Simulation summary

β′-molybdenum trioxide by r2SCAN+U+rVV10 -> average volume per atom 12.8 A^3/atom [measured: volume 13.34 Å³/atom (diffraction)]